Computed values

## Pd3Pt5 [I4/mmm]
PBE results
computed electronic band gap: 0.00 eV

## carbon [R-3m, No. 166], uniaxial [11-20] strain of +1%
LDA results
computed electronic band gap: 0.00 eV
expt.: unstrained C (phase not stated): band gap = 5.47 eV (300 K)

## BiSb3Te6, nanosheet, in-plane εxx = εyy = +3%
HSE06@PBE results
remark: doubtful: the k-points may have missed a band edge, or a crossing of bands
computed electronic band gap: 0.86 eV

## TiMoH [Amm2, No. 38]
revPBE results
computed electronic band gap: 0.00 eV

## LaFe2AsN [Cmcm, No. 63], -1% equibiaxial strain in (100)
LDA results
computed electronic band gap: 0.00 eV

## In2Ga3AlP6 [Cm, No. 8], +3% uniaxial deformation along [010], cell otherwise fixed
PBEsol results
computed electronic band gap: 1.01 eV

## BaCd2P2 [P-3m1, No. 164]
PBEsol results
computed electronic band gap: 0.77 eV
expt.: band gap = 1.46 eV (powder, photoluminescence)

## Ba2ZrPbO6 [P4/mmm, No. 123]
HSE06@PBE results
computed electronic band gap: 1.29 eV